[r2SCAN+rVV10] Pb2SnF6 (space group #11): calculated E_gap = 3.66 eV
[r2SCAN+rVV10] BaI2·H2O (space group Pnma): magnetic moment = 0.00 μB/atom
[r²SCAN] Heusler Rh2CuSn (space group Fm-3m): atomic volume = 14.6 Å^3/atom [experiment: volume 14.51 Å³/atom (diffraction)]
[r²SCAN] ThVN3 (space group Ima2): optical permittivity ε_opt = 13.89, min. optical phonon freq. (Γ point) = -73 cm⁻¹, highest Γ-point phonon frequency including LO–TO splitting = 891 cm⁻¹
[HSE] CaTiO3 (space group R-3): formation energy from the elements = -3.24 eV/atom [experiment: CaTiO3 (perovskite, Pnma): formation enthalpy -1661 kJ/mol (298.15 K)]
[HSE] calcium nitride hydride (space group #227): calculated direct band gap = 2.51 eV, theoretical density = 2.47 g/cc, ΔE vs. competing phases = -39 meV per atom
[r²SCAN] Ru3OsSi4 (space group #166): atomic volume = 12.4 Å^3/atom
[r2SCAN+rVV10] ZrRu2Zn (space group Fm-3m): solar absorptivity of a planar surface = 38 %, negative of the ratio of the real to the imaginary part of the permittivity at 633 nm = 0.00, 633 nm reflectivity = 46 %, daylight transmittance at a film thickness of 10 nm = 30 %, absolute reflectance anisotropy between polarizations at 633 nm = 0 points, imaginary part of the interband dielectric function averaged over 800–2500 nm = 64.4
[r²SCAN] NaPtSb (space group #216): theoretical density = 8.66 g/cc, ΔE vs. competing phases = 187 meV per atom, cohesive energy per atom = 3.50 eV/atom, Fermi-level density of states = 0.52 per eV per atom
[r²SCAN] Na2HgGeO4 (space group #82): atomic volume = 14.8 Å^3/atom
[r2SCAN+D4] ScTeCl (space group Pmmn): atomic volume = 28.9 Å^3/atom
[r²SCAN] Ba2InO3Br (space group P4/nmm), temperature: 300: Λ_50 at 300 K (phonon BTE, r2SCAN) = 9.7 nm